Calculated properties

* RuGa2 in Fddd: r2SCAN+rVV10 computed band gap 0.28 eV; vs measured: band gap = 0.42 eV
* BaScLiSSe2 in Cmcm, no. 63, +1% equibiaxial strain in (100): r²SCAN computed band gap 1.63 eV
* Ta3V2W in Cmmm, no. 65, cell parameters taken from Ta3Nb2W: HSE06 computed band gap 0.00 eV
* PdAuZn in I4mm: HSE06 computed band gap 0.00 eV
* Na2AgTlBr6 in R3, no. 146: r2SCAN+SOC computed band gap 0.73 eV
* Mg2ScGe in P4/mmm, no. 123: HSE06 computed band gap 0.00 eV
* Mg2YAg in F-43m, no. 216: optPBE-vdW computed band gap 0.00 eV
* Sc6Al2CN in Fm-3m, no. 225: rev-vdW-DF2 computed band gap 0.00 eV
* Zr4RhGe in I422: r²SCAN computed band gap 0.00 eV
* GeHfO3 in P21/m, no. 11: LDA computed band gap 2.26 eV
* SnI2 (tin(II) iodide) in P3m1, no. 156: HSE06 computed band gap 2.33 eV; vs measured: SnI2 (C2/m): band gap = 2.4 eV
* LaGeNO2 in Imma, no. 74: LDA computed band gap 1.08 eV
* Li2PbGeSe2S2 in Fmm2, no. 42: M06-SX computed band gap 3.01 eV
* CuPdAs in P4/nmm, no. 129, cell parameters taken from RhPdAs: HSE06 computed band gap 0.00 eV
* ordered MgSe0.5Te0.5 in P3m1, no. 156, -1.5% equibiaxial strain in (0001): QSGW computed band gap 3.66 eV
* MgLu3C in Pm-3m, no. 221, cell parameters taken from MgY3C: LAK computed band gap 0.00 eV
* ordered PbS0.4Se0.6 in R3m, no. 160: HSE06 computed band gap 1.41 eV
* Ga2AlPN2 in Imm2: HSE06 computed band gap 0.69 eV
* Mg6GeO8 in Fm-3m, no. 225, pressure: 3 GPa: HSE06 computed band gap 6.35 eV
* GeI2 (germanium diiodide) in R-3m, no. 166: GW (G0W0@PBE) computed band gap 2.75 eV; vs measured: GeI2 (P-3m1): band gap = 2.59 eV (optical measurement)
* Mg5HgO6 in P-6m2, no. 187: PBEsol (remark: doubtful: the gap is so narrow that the bands may be crossed or inverted) computed band gap 0.08 eV
* ScTlSSe in P-6m2, no. 187: HSE06 computed band gap 1.28 eV
* AlPS3Se in P1, no. 1: LDA computed band gap 1.88 eV
* CoAuBi3 in P21/m, no. 11, +1% equibiaxial strain in (001): HISS+SOC computed band gap 0.00 eV
* Cu3VSe3Te in R3m, no. 160, cell parameters taken from Cu3NbSe3Te: DD-RSH-CAM computed band gap 1.81 eV
* As4Se3 (tetraarsenic triselenide) in R-3m, no. 166, pressure: 4.5 GPa: sX-LDA computed band gap 0.00 eV
* ordered Sn0.125Ge0.125Si0.75 in Pmm2, no. 25, +1.5% shear deformation between [010] and [001]: PBE0 computed band gap 1.44 eV
* ordered Cd0.5Zn1.5GeO4 in R-3m, no. 166, cell parameters taken from CdZn3Sn2O8: PBEsol computed band gap 0.53 eV
* CsVOBr2Cl2 in C2, no. 5: N12-SX computed band gap 2.30 eV
* AgAlSe2 in P3m1: HSE06 computed band gap 1.87 eV; vs measured: AgAlSe2 (chalcopyrite, I-42d): band gap = 2.55 eV
* CaIrP in P-6m2, no. 187: MS2 computed band gap 0.00 eV
* ordered Ge0.2Si0.8 in C2/m, no. 12: OFR2 computed band gap 0.66 eV; vs measured: Ge0.2Si0.8 (alloy, amorphous): optical gap = 1.62 eV (film, hydrogenated (a-Si1-xGex:H), glow discharge)